ZrTiSe4 in C2/m, sheet, 2 layers by HSE06+D3(BJ) → calculated band gap 0.51 eV
HfGeO4 in P21212, No. 18 by DFT-PBEsol → volume 10.6 Å³/atom; vs experiment: HfGeO4 (I41/a): volume 10.34 Å³/atom (diffraction)
CdI2, mercury-for-cadmium substitution (HgCd) in a sheet, 1 out of 16 by AM05 → ionization energy 6.16 eV
CoMo15 in Pm-3m, No. 221, neutral cobalt on the molybdenum site (CoMo) (site 1 of 4), molybdenum-rich, 32 atoms/cell by MACE-MPA-0 (machine-learned potential) → formation energy -0.17 eV
SrSnO3 in R-3c by B3LYP → calculated band gap 3.76 eV; vs experiment: SrSnO3 (Pnma): optical gap 3.88 eV (298 K, direct allowed transition, undoped, UV-visible absorption)
TiPd8 in I4/mmm, neutral N interstitial, 27-atom cell, Pd-rich by r²SCAN+rVV10 (remark: doubtful: it includes the strain energy of another functional's geometry) → formation energy 0.53 eV
ordered In0.375Ga0.625Se0.75S0.25 in Pm, No. 6, zinc-for-gallium substitution (ZnGa) (site 4 of 5), 1 out of 10 by r²SCAN+D3(BJ) → substitution energy 0.64 eV
ordered NiSi0.875Ge0.125 in R3, No. 146 by PBEsol+DMFT → largest lasting moment of a d shell in the paramagnet 0.041 μB, largest instantaneous moment of a d shell 0.966 μB, mass enhancement of the quasiparticles 1.124
PtSr2H6 in Cmce, No. 64, neutral vacant strontium site (VSr), relative to the pure elements, supercell of 36 atoms by DFT-PBEsol (remark: doubtful: it relaxed to a cell whose proportions differ from the given one's by over 8%) → formation energy 6.35 eV
AlHf4P in I422, No. 97, zirconium-for-hafnium substitution (ZrHf), 1 out of 16 by DFT-r2SCAN → lattice constant a 6.592 Å, lattice constant c 5.194 Å, mean distance from the doped site to its 15 nearest neighbours 3.187 Å, change in volume per atom 0.300 %
BiInRbH in R3m, No. 160, neutral bismuth on the indium site (BiIn), relative to the pure elements, supercell of 32 atoms by SevenNet-0 (machine-learned potential) → formation energy 0.31 eV
B5N4P in Imm2, No. 44, silicon-for-nitrogen substitution (SiN) (site 2 of 2), 1 out of 20 by DFT-HSE06 (remark: doubtful: it includes the strain energy of another functional's geometry) → substitution energy 8.05 eV